Computed values

Q: What does r²SCAN+U give for TaTiCrO6 (P42nm)?
A: The maximum local magnetic moment is 2.42 Bohr magnetons, the magnetisation μ_0M is 0.00 T and the energy by which FM order is favored over the best competing order is -3 meV per magnetic atom.

Q: What does DFT-r2SCAN give for vanadium disilicide (VSi2) (Cmcm)?
A: The average volume per atom is 12.8 Å^3/atom.
In experiments on VSi2 (P6422), the volume is 12.82 Å³/atom (diffraction).

Q: What does DFT-r2SCAN give for the (010) surface of Ti4MoCo (Cmmm)?
A: The H adsorption energy (r2SCAN) is -0.75 eV, the N adsorption energy (r2SCAN) is -3.71 eV and the E_ads(H) − E_ads(N) (r2SCAN) is 2.96 eV.

Task: estimate the DFT-r2SCAN result for the (0001) Hg3Th surface (P63/mmc) (remark: on (0001), N next to Th, H to Hg and Th).
Answer: kinetic barrier to dissociation of surface-bound NH3 with the r2SCAN meta-GGA 1.01 eV, r2SCAN transition-state energy for NH3 dissociation -0.148 eV and r2SCAN dissociative adsorption energy of NH3 (adjacent fragments) -1.07 eV

Task: estimate the DFT-r2SCAN result for GaMn2B2 (Cmmm).
Answer: bulk modulus 137 GPa

Q: What does DFT-r2SCAN give for the (021) Pt5TaTi2 surface (Ibam)?
A: The work function is 4.76 eV.

Q: What does DFT (LDA) give for Ga3Ca3N5 (P-1)?
A: The net magnetic moment μ is 0.00 μB per atom.

Q: What does DFT-r2SCAN give for In2CdGeN4 (I-42m)?
A: The crystal density is 6.82 g/cm^3, the energy relative to competing phases is 13 meV/atom and the cohesive energy is 3.69 eV atom⁻¹.

Q: What does DFT-r2SCAN give for PdOsNb6 (I4/mmm)?
A: The bulk modulus is 212 GPa.

Task: estimate the DFT-r2SCAN result for a dilute W solute in AlB2-type TiB2 (P6/mmm).
Answer: solution energy of W on the Ti site -1.06 eV, solution energy of W on the Ti site at saturation 0.05 eV, volume change per W atom substituting for Ti -0.2 Å3 and W–vacancy binding energy for W on the Ti site 0.79 eV

Q: What does r²SCAN+U give for Y15ScMo16O48 (Cm)?
A: The crystal density is 6.20 g/cm^3 and the energy relative to competing phases is 6 meV/atom.

Task: estimate the r²SCAN+rVV10 result for CuSbTe (C2/m).
Answer: shear modulus G 13 GPa and Young modulus 33 GPa